Simulation summary

GdTiO$_3$ (Pnma, orthorhombic); r²SCAN; net spin moment: 1.20 μ_B/atom [measured: net moment 1.2 μB/atom (by magnetometry, on a single crystal)]
K$_3$Sr$_2$NbO$_6$ (Fddd, orthorhombic); r²SCAN; E$_f$: -2.58 eV per atom
V$_3$WRe$_5$Al (I4/mmm, tetragonal); DFT-LDA; shear modulus of elasticity: 143 GPa; Young modulus: 372 GPa
TlBa4In3O10 (Pma2), (111) surface; r²SCAN; surface formation energy: 0.99 J/m^2